{"formula": "NiPt", "sg": "R3̄m, rhombohedral", "case": "+2.4% uniaxial strain along [0001]", "xc": "DFT-LDA", "net moment [μB/atom]": 0.5, "experiment": "unstrained Ni0.5Pt0.5 (alloy, Fm-3m): saturation moment per atom 0.22 μB (average moment per atom)"}